Simulation summary

TiO$_2$ [Imma] by r2SCAN => average volume per atom 16.7 A^3/atom; vs observed: TiO2 (P42/mnm): volume 10.39 Å³/atom (300 K, diffraction)
Ca$_2$MnCo$_3$Si$_4$ [C222] by r2SCAN => net magnetic moment μ 0.00 μB per atom
CsVI3 [P63/mmc] by PBE+U => net magnetic moment μ 0.00 μB per atom
K$_2$ZnF$_4$ [I4/mmm] by HSE06 => average volume per atom 15.7 A^3/atom; vs observed: volume 15.42 Å³/atom (diffraction)
CsAuS$_2$ [P2/c] by DD-r2SCANH with spin-orbit coupling => computed E$_{gap}$ 2.58 eV
KInTe$_2$ [I4/mcm] by Slack's formula on r2SCAN+rVV10's elastic constants => lattice thermal conductivity estimated with the Slack equation at 300 K 2.1 W/m·K
Na$_2$CoO$_3$ [Cmcm] by r2SCAN => ΔH$_f$ -1.40 eV/atom
CsSi$_2$BO$_6$ [Pm] by r2SCAN => average volume per atom 14.1 A^3/atom; vs observed: CsSi2BO6 (I41/acd): volume 13.66 Å³/atom (diffraction)
Na$_2$Ba$_2$W$_3$O$_{12}$ [P1] by HSE06 => computed E$_{gap}$ 6.08 eV
tetragonal YMn₄Ga₂Ge₂ [No. 139] by r2SCAN+rVV10 => calculated density 6.85 g/cm³, energy relative to competing phases 31 meV atom⁻¹, cohesive energy of the solid 4.02 eV/atom, electronic DOS g(E$_F$) 0.25 per eV per atom
NpNiGa5 [P4/mmm] by r2SCAN => average Li binding energy at interstitial sites 0.06 eV/atom, relative volume change on filling with lithium 7.5 %, average lithium insertion voltage 0.06 V, energy above competing phases after full Li insertion 56 meV atom⁻¹, average Li insertion potential 0.06 V
(Br2)(NH3)2 [R-3m] by HSE06 => computed E$_{gap}$ 3.49 eV
V$_5$SnC$_3$H [Pmn2$_1$] by PBE => computed E$_{gap}$ 0.00 eV
LaNi$_4$RhH$_6$ [P3m1] by r2SCAN (remark: the magnetic order is undecided) => maximum magnetic moment on an individual atom 0.18 μ_B, magnetic polarization J 0.05 T, abs((N_↑ − N_↓)/(N_↑ + N_↓)) at E$_F$ 5 %, energetic preference for ferromagnetism over the lowest-lying alternative ordering 1 meV per magnetic atom
KVF$_6$ [R$\bar{3}$] by r2SCAN+rVV10 => calculated density 3.19 g/cm³, energy relative to competing phases -115 meV atom⁻¹, cohesive energy of the solid 4.52 eV/atom
TiMn2N [P4/mmm] by r2SCAN+rVV10 (remark: the magnetic order is undecided) => maximum magnetic moment on an individual atom 3.26 μ_B, magnetic polarization J 0.00 T, abs((N_↑ − N_↓)/(N_↑ + N_↓)) at E$_F$ 0.0 %
NaLiSb$_2$O$_6$ [C2/m] by HSE06 => computed minimum direct energy gap 4.99 eV, calculated density 4.46 g/cm³, energy relative to competing phases 45 meV atom⁻¹
beta-SrSi$_2$ [I4$_1$/amd] by r2SCAN => net magnetic moment μ 0.00 μB per atom
PbCrO3 [R-3] by r2SCAN+rVV10 => ΔH$_f$ -1.82 eV/atom
CaNi$_2$Si [P6$_3$/mmc] by PBE => average volume per atom 17.1 A^3/atom; vs observed: volume 17.16 Å³/atom (diffraction)
DyCuGe [P6$_3$mc] by PBE (remark: 4f moments left out) => net magnetic moment μ 0.00 μB per atom
Cs$_3$FeSe$_3$ [P$\bar{1}$] by r2SCAN+rVV10 => calculated density 4.44 g/cm³, cohesive energy of the solid 3.36 eV/atom
Ag$_2$HgP$_2$ [Cmcm] by r2SCAN+rVV10 => shear elastic modulus 16 GPa, tensile modulus 43 GPa
tetragonal CeFe₈Co₄ [No. 139] by r2SCAN => maximum magnetic moment on an individual atom 2.90 μ_B, magnetic polarization J 1.89 T, abs((N_↑ − N_↓)/(N_↑ + N_↓)) at E$_F$ 57 %
KCu2AuF8 [C2/m] by r2SCAN => maximum magnetic moment on an individual atom 0.75 μ_B, magnetic polarization J 0.00 T, energetic preference for ferromagnetism over the lowest-lying alternative ordering -38 meV per magnetic atom
LiCaScF6 [P-31c] by r2SCAN => ΔH$_f$ -4.00 eV/atom
KIrS2 [R-3m] by PBE => net magnetic moment μ 0.00 μB per atom
Ti$_2$TcHg [P4/mmm] by the RPA on formation and cohesion (on PBEsol's orbitals) (remark: from hcp Ti) => ΔE$_f$^RPA -0.37 eV/atom
Th(BH4)4 [I422] by r2SCAN+rVV10, harmonic => min ω$_{opt}$(Γ) (r2SCAN, < 0 if imaginary) -86 1/cm, frequency of the top phonon branch at Γ at the r2SCAN level, ignoring LO-TO splitting 2444 1/cm, r2SCAN frequency of the softest cell-doubling mode (imaginary shown as negative) 60 1/cm, largest-magnitude imaginary frequency in the r2SCAN phonon spectrum (shown as negative, 0 if none) -86 1/cm, r²SCAN maximum phonon frequency ω$_{max}$ 2473 1/cm
MoAl$_6$ [Cmcm] by r2SCAN => net magnetic moment μ 0.00 μB per atom
Sr$_2$MnNbO$_6$ [C2/m] by r2SCAN => computed E$_{gap}$ 0.53 eV
Na$_2$CrMoS$_4$ [P2/m] by r2SCAN => calculated density 3.65 g/cm³, cohesive energy of the solid 4.02 eV/atom